Calculated properties

Formula, Symmetry, System, Method, Remark, Result, experiment
HfSn3Se6S2, -, "sheet, -0.75% biaxial strain in its plane", r2SCAN, -, calculated band gap 0.62 eV, -
PbSnAs₂, R3m, -, PBE+D3(BJ), -, formation energy 0.09 eV per atom, -
NaLiNb₂Se₆, R32, -, PBE, -, volume 23.6 Å³ per atom, -
Hg₂Zn₂S₃Se, P3m1, -, Stillinger-Weber (force field), -, bulk modulus 78 GPa, -
Hf₄Zr₃N₇, R3̄m, -, PET-OMAD-S (machine-learned potential), -, elastic constant C44 194.3 GPa; Poisson's ratio (Hill average) 0.259; longitudinal speed of sound in a polycrystal 6.348 km/s; transverse speed of sound in a polycrystal 3.620 km/s; elastic Debye temperature 530.0 K, -
β-Si₃N₄, -, at 15 GPa, r2SCAN, -, lattice constant a 7.465 Å; lattice constant c 2.858 Å; density 3.378 g/cm³; mean distance to the nearest neighbour 1.702 Å; shortest distance from Si to its first shell of neighbours 1.700 Å; longest distance from Si to its first shell of neighbours 1.706 Å, "Si3N4 (β, P63/m) at ambient pressure: a = 7.607, c = 2.911 Å, density 3.1 g/cm³ (ceramic, hot-pressed)"
HfVN₂, P4/mmm, -, PW91, -, density of states within about 0.2 eV of the Fermi level 0.695 states/eV per atom; mean Fermi velocity 3.782 10⁵ m/s; spin polarisation near the Fermi level 46.23 %; largest spin moment on one atom 1.190 μB, -
VTaCSi, R3m, +1.2% biaxial strain in the (0001) plane, PBE, -, lattice constant a 3.077 Å; lattice constant c 19.23 Å; density 8.594 g/cm³; mean distance to the nearest neighbour 2.235 Å; shortest distance from Ta to its first shell of neighbours 2.176 Å; longest distance from Ta to its first shell of neighbours 2.176 Å, -
PbAl2TiO6, P4/mmm, -, r2SCAN, -, volume 10.0 Å³ per atom, -
B2 NiAl, Pm-3m, -, LAK, -, volume 12.0 Å³ per atom, volume 11.96 Å³/atom (diffraction)
Pd2Si, I4/mmm, -, PET-OMat-S (machine-learned potential), doubtful, lowest optical phonon at the zone centre (negative if imaginary) 184.7 cm⁻¹, -
LiTi₃O₄, Cmmm, at 5 GPa, r2SCAN, -, volume 8.9 Å³ per atom, -
Pt₄S₃Se₃Te₂, Pm, "+1.6% uniaxial strain along [010], other dimensions held", r2SCAN, doubtful, density of states within about 0.4 eV of the Fermi level 0.188 states/eV per atom, -
Pt₂Pd₂SiGe₃, Pm, -, MACE-MPA-0 (machine-learned potential), -, formation energy -0.52 eV per atom, -
Zr₃Sn₃N₈, R3, -, PBEsol, -, calculated smallest direct gap 1.040 eV, -
B2 PtHf, Pm-3m, -, PBEsol, -, density of states within about 0.4 eV of the Fermi level 0.840 states/eV per atom, -